DFT results

crystal, symmetry, functional, remark, result, measured
Ruddlesden-Popper strontium orthotitanate, -, GGA-PBEsol, -, average volume per atom 13 Å³ per atom, volume = 13.58 Å³/atom (diffraction)
L12 TiCo3, Pm-3m, SCAN, doubtful, magnetic moment per atom 0.7 μ_B/atom, -